DFT results

In the lab, VBiO4 (I41/amd) shows a volume of 14.63 Å³/atom (diffraction). We ran rVV10 on dreyerite (VBiO4) and found that its volume per atom is 15 Å³ per atom.
In the lab, Ru2Si3 (Pbcn) shows a band gap of 0.7 eV (low-temperature, thermal gap, approximate). When orthorhombic Ru2Si3 is calculated with HSE06, the calculated smallest direct gap is 1.09 eV.